Calculated properties

DFT-r2SCAN gives rutile-type manganese(II) fluoride an average volume per atom of 13.0 Å³ per atom. Experiment gives it a volume of 13.10 Å³/atom (diffraction).

r2SCAN+rVV10 predicts that Sr2TeBr2 (P-3m1) has an average volume per atom of 34.9 Å³ per atom.

r2SCAN+U+rVV10 gives MnWBr5 (C2221) a formation enthalpy of -0.83 eV/atom.

r2SCAN+rVV10 predicts that (H3O)Li2(HF)2(HF2)F2 (P21/c) has a magnetization M of 0.00 Bohr magnetons per atom.

PBEsol+DMFT at 600 K gives alpha-TiO (C2/m) a magnetic-ion character at the poorer band edge in DMFT, set to 0 if gapless or if a wide band determines the gap of 0.0 %.

r2SCAN+U gives Bi3Ga3Cr2O12 (Ia-3d) a magnetization M of 0.00 Bohr magnetons per atom.

DFT-r2SCAN gives Cs2Be2O3 (P6/mmm) a density of 3.83 g/cm^3, a formation energy with respect to competing phases of 81 meV atom⁻¹ and a cohesive energy of 4.69 eV/atom.

DFT-HSE06 gives thorium nitride fluoride (R-3m) a calculated direct band gap of 3.27 eV, a density of 9.40 g/cm^3 and a formation energy with respect to competing phases of -129 meV atom⁻¹. Measurements on it find a band gap of 3.0 eV (approximate experimental value).

r2SCAN+rVV10 gives Rb7LiC48Cl8 (Pm) an average volume per atom of 14.8 Å³ per atom.

r2SCAN+U predicts that NiMn12Cl26 (P-3) has a maximum on-site magnetic moment of 4.50 μ_B, a μ_0M_s of 0.76 T and a ferromagnetic stabilization energy relative to the lowest competing magnetic order of -10 meV per magnetic atom.

DFT-r2SCAN gives ThMn2AlGe (P4/nmm) an average volume per atom of 19.3 Å³ per atom.

DFT-PBE gives Heusler YAu2In (Fm-3m) a magnetization M of 0.00 Bohr magnetons per atom.

HSE06+D3 predicts that ZnSbO2F (P21) has a calculated energy band gap of 4.04 eV.

DFT-HSE06 gives KAgZnO2 (Cmcm) a formation enthalpy of -0.92 eV/atom.

r2SCAN+D4 predicts that As4O2S3 (P21/m) has an average volume per atom of 22.1 Å³ per atom.

DFT-HSE06 predicts that CuMnSI (Cc) has a magnetization M of 0.00 Bohr magnetons per atom.

DFT-HSE06 predicts that Ta4Ir5P5 (I-4) has a calculated direct band gap of 1.66 eV.

DFT-PBE predicts that Re3S4Cl (P-1) has a density of 6.35 g/cm^3, a formation energy with respect to competing phases of 15 meV atom⁻¹ and a cohesive energy of 5.27 eV/atom.

DFT-HSE06 gives Ga2AlTe3 (C2/m) a calculated energy band gap of 1.63 eV.

DFT-r2SCAN gives Na2OsTaO6 (C2/m) an average volume per atom of 11.5 Å³ per atom.

DFT-PBEsol gives LiCrPb6S2 (Cm) a density of 9.37 g/cm^3 and a total density of states (TDOS) at EF of 0.38 per eV per atom.

r2SCAN+U predicts that Mn2TiO6 (P42/mnm) has a maximum on-site magnetic moment of 2.53 μ_B, a μ_0M_s of 0.00 T and a ferromagnetic stabilization energy relative to the lowest competing magnetic order of -14 meV per magnetic atom.

DD-r2SCANH with spin-orbit coupling predicts that GaSeBr (P3m1) has a calculated energy band gap of 3.11 eV.

DFT-HSE06 predicts that Na2PdH3 (P4/mmm) has a formation enthalpy of -0.27 eV/atom.